{"compound": "PbTiO3", "space_group": "I4/mcm", "method": "GGA-PBE", "V/N [Å³ per atom]": 12, "measured": "PbTiO3 (P4mm): volume 12.62 Å³/atom (298 K, diffraction)"}
{"compound": "LiCu2Sn", "space_group": "P63/mmc, hexagonal", "method": "DFT-LDA", "V/N [Å³ per atom]": 14}
{"compound": "ordered Hf1.5Zr2.5CN3", "space_group": "Pm, monoclinic", "method": "PET-OMAD-S (machine-learned potential)", "V/N [Å³ per atom]": 12}
{"compound": "ordered AlAs0.75P0.25", "space_group": "P63mc, hexagonal", "method": "PET-OMat-S (machine-learned potential)", "V/N [Å³ per atom]": 23}